DFT results

## tetragonal Y3Au2 (space group P4/mbm, tetragonal)
PBEsol results
lattice parameter along the a axis: 8.055 Å
c-axis lattice parameter: 3.753 Å
density ρ: 9.011 g/cm^3
nearest-neighbor distance averaged over all atoms: 3.027 Å
minimum atomic pair distance r_min: 2.998 Å
experiment: a = 8.059, c = 3.907 Å (293 K, diffraction)

## rhombohedral In2Al2PSb3 (space group R3m, rhombohedral)
r2SCAN results
lattice parameter along the a axis: 4.373 Å
c-axis lattice parameter: 43.22 Å